Simulation summary

At the r2SCAN level, Sc2AlN3 (R3) (remark: without LO-TO splitting) shows a top zone-centre optical mode of 710 cm⁻¹.
According to PBEsol, D022 MoAl3 (ε = +1.6% along [110], all other strain components zero) has a calculated energy gap of 0.00 eV. In experiments on unstrained MoAl3 (phase not stated), the band gap is 0 eV (metallic, no gap).
At the PET-MAD-S 1.6 (machine-learned potential) level, NbSn2 (Fddd, no. 70) (+1.2% axial strain in the [001] direction) shows an average volume per atom of 22.6 Å³/atom. In the lab, unstrained NbSn2 (Fddd) shows a volume of 22.12 Å³/atom (diffraction).
According to LDA, Zn2SSe (Cm) (+1% biaxial strain in the (100) plane, other dimensions held) has a calculated energy gap of 1.40 eV.